## ordered In0.4Ga0.6As (Cm)
HSE06 results
calculated widest gap near the Fermi level: 0.759 eV
calculated gap between filled and empty levels: 0.759 eV
experimental value: In0.4Ga0.6As (alloy, F-43m): band gap = 0.9 eV (polycrystal, direct, n-type, extrapolated to 0 K, optical absorption)

## ilmenite-type MgGeO3, ruthenium replacing germanium (RuGe), 12.5% Ru substitution
sX-LDA results
calculated widest gap near the Fermi level: 2.435 eV
calculated gap between filled and empty levels: 2.435 eV
net spin moment of the cell: 2 μB
largest spin moment on one atom: 1.800 μB
experimental value: undoped MgGeO3 (Pbca): optical gap = 5.68 eV (polycrystal, 295 K, diffuse reflectance)